First-principles data

trigonal SrFe₄O₇ (P-31c, No. 163) by HSE -> computed energy gap 3.31 eV
rhombohedral scandium aluminate (R-3, No. 148) by GW (G0W0 from r2SCAN) -> computed energy gap 7.56 eV
BaSr3Zn4Sn19 (R3c) by HSE -> computed energy gap 0.61 eV
hexagonal Re₇Ir (P-6m2, No. 187) by r²SCAN -> computed energy gap 0.00 eV
cubic Sn₆SiO₈ (F-43m, No. 216) by r²SCAN -> computed energy gap 1.75 eV
rhombohedral SnGeTe₂ (R3m, No. 160) by HSE -> computed energy gap 0.39 eV
monoclinic Sc₄TaN₅ (C2/m, No. 12) by r²SCAN -> computed energy gap 0.00 eV
orthorhombic magnesium silicon arsenide (Pna2₁, No. 33) by DD-RSH-CAM with spin-orbit coupling -> computed energy gap 2.15 eV; vs experiment: MgSiAs2 (I-42d): band gap 1.83 eV